First-principles data

Compound & Space group & System & Method & Remark & Heat of formation [eV/atom] & observed \\
\hline
Al2InGa2P5 & Imm2 & - & PET-OMAD-S (machine-learned potential) & - & -0.42 & - \\
Al$_3$GaN$_2$P$_2$ & Pm & - & SCAN & doubtful: it includes the strain energy of another functional's geometry & -0.74 & - \\
Hf$_5$N$_6$Ti & P$\bar{3}$m1 & - & RPBE & - & -1.46 & - \\
Ag$_4$Al$_5$Cu & P$\bar{6}$m2 & - & PBEsol & - & -0.09 & - \\
AgNaO$_4$Sc$_2$ & C2/m & - & PBEsol & - & -2.58 & - \\
NbMoSe4 & Pmmn & sheet, 1 layer & PBE+D3(BJ) & - & -0.63 & - \\
ordered SnSe$_{0.5}$Te$_{0.5}$ & P2$_1$/m & sheet, 1L & rev-vdW-DF2 & - & -0.23 & - \\
N$_6$Nb$_2$TaV$_3$ & P$\bar{6}$ & - & PET-MAD-S 1.6 (machine-learned potential) & - & -1.23 & - \\
ordered Mg$_{0.2}$Zn$_{0.8}$O & Cm & - & r2SCAN & doubtful: it includes the strain energy of another functional's geometry & -1.91 & - \\
LaLuO3 & Imma & - & PBEsol & - & -3.55 & - \\
ordered Bi$_2$S$_{1.5}$Se$_{1.5}$ & C2/m & - & PBE+D3 & doubtful: it includes the strain energy of another functional's geometry & -0.43 & - \\
Nb3W3C5 & Cm & - & revPBE & doubtful: it includes the strain energy of another functional's geometry & -0.29 & - \\
S$_2$V & P$\bar{3}$m1 & - & r2SCAN & doubtful: it includes the strain energy of another functional's geometry & -0.97 & - \\
CdMg$_2$S$_5$Zn$_2$ & R3m & - & PET-OMat-S (machine-learned potential) & - & -1.01 & - \\
Mg4Cd2SSe2Te3 & Cm & - & PBE+D3(BJ) & - & -0.83 & - \\
ordered In$_{0.8}$Al$_{0.2}$P & R3m & - & PBE & - & -0.29 & - \\
M'-O$_4$TaY & - & - & PBEsol & doubtful: it includes the strain energy of another functional's geometry & -3.45 & formation enthalpy = -2067 kJ/mol (M' monoclinic, powder, 298 K, oxide melt solution calorimetry with literature oxide enthalpies) \\
Al$_3$TaTi$_2$ & Pmmm & - & MACE-MPA-0 (machine-learned potential) & - & -0.36 & - \\
CuAlI4 & C2/m & - & optB86b-vdW & doubtful: it includes the strain energy of another functional's geometry & -0.74 & - \\
Al2PCl & Pmn21 & - & r2SCAN+D3(BJ) & doubtful: it includes the strain energy of another functional's geometry & -0.69 & - \\
N$_2$SnZn & P$\bar{6}$m2 & - & PBE+D3 & doubtful: it includes the strain energy of another functional's geometry & 0.32 & - \\
C$_6$Hf$_3$Si$_2$Ti & P31m & - & r2SCAN & doubtful: it includes the strain energy of another functional's geometry & -0.35 & - \\
AlGaLi$_2$O$_4$ & Pc & - & r2SCAN+rVV10 & doubtful: it includes the strain energy of another functional's geometry & -2.65 & - \\
Ga$_2$In$_2$S$_2$SeTe & P31m & - & LDA & doubtful: it includes the strain energy of another functional's geometry & -0.46 & - \\
Sc4MgZnO8 & F-43m & - & LDA & - & -3.46 & - \\
GaIn$_5$Se$_6$ & Cm & - & PET-MAD-S 1.6+D3(BJ) (machine-learned potential) & - & -0.66 & - \\
WFeCo2P2 & Pmn21 & - & MACE-MPA-0 (machine-learned potential) & - & -0.49 & - \\
AgTe3 & Im-3m & - & PBEsol & - & 0.02 & - \\
Al$_2$AsBi$_3$Ga$_2$ & Fmm2 & - & PBE & doubtful: it includes the strain energy of another functional's geometry & -0.04 & - \\
ordered Zr$_{0.75}$Ti$_{0.25}$Li & I4mm & - & PW91 & - & 0.10 & - \\
wurtzite SeZn & P6$_3$mc & - & PBE+D3(BJ) & doubtful: it includes the strain energy of another functional's geometry & -0.65 & SeZn (F-43m): formation enthalpy = -163.2 kJ/mol (298 K) \\
ordered AlAs$_{0.25}$Sb$_{0.75}$ & P$\bar{4}$3m & - & PBE+D3(BJ) & - & -0.14 & - \\